First-principles data

Crystal  Symmetry  Case  expt.  Theory  Remark  Mean electron mass [m_e]
ordered In0.5Ga0.5S0.5Se0.5  R3m, #160  -  -  rSCAN  -  0.15
zinc-blende beryllium telluride  -  -  -  PBEsol  -  0.34
Li2ScInO4  I-4m2, #119  -  -  r2SCAN  -  0.43
YInSSe2  R3m, #160  -  -  PBE+D3(BJ)  -  0.61
CdGa2S4  Ama2  -  CdGa2S4 (I-4): electron mass 0.19 m_e (single crystal, in the basal plane, 10 K, analysis of measured exciton spectra)  PBEsol  -  0.21
HfSSe  C2/m  -  -  PBE+D3(BJ)  doubtful  0.43
ordered In0.5Ga0.5Se0.5Te0.5  R3m, #160  -  -  LDA (VWN)  -  0.07
ScAl2InO6  R3  -  -  PBEsol  -  0.41
Al2InGa3AsN5  P3, #143  -  -  AM05  -  0.17
HfPt2S6  C2/m  sheet, 1 layer  -  PBE  -  0.82
delta-GaSe  P63mc  sheet, 4 layers  -  LDA  -  0.12
ordered Sc0.5In0.5N  P4/mmm, #123  -  -  rSCAN  doubtful  0.21
ordered In0.5Ga0.5S  R3m, #160  2D sheet, 3 layers  -  r2SCAN+rVV10  -  0.22
SnSi2Ge3  Imm2, #44  -  -  PBEsol  doubtful: the gap is so narrow that the bands may be inverted  0.27
NaLi2N3O6  Imm2, #44  -  -  PBEsol  -  4.12
ordered Tl3Ta0.5Nb0.5Se4  P-43m, #215  -  -  PBE  -  1.22